r²SCAN+D3(BJ) predicts that NbOCl<sub>3</sub> (space group P4<sub>2</sub>/mnm, No. 136) (under biaxial strain of -2.4% in the (001) plane) has a volume per atom of 21.6 A^3/atom. Experiment gives unstrained NbOCl3 (P42/mnm) a volume of 23.40 Å³/atom (diffraction). RPBE gives 3C-SiC (space group F-43m, No. 216) (uniaxial strain ∥ [001]: -2.4%) a lowest zone-centre optic mode frequency (negative when imaginary) of 773.6 cm⁻¹. PET-OMAD-S+D3(BJ) (machine-learned potential) predicts that YAl<sub>5</sub>N<sub>6</sub> (space group R32, No. 155) has a ΔE<sub>f</sub> of -1.42 eV/atom. vdW-DF-C09 predicts that BiNbTe4 (space group No. 11) has a calculated energy gap of 0.00 eV.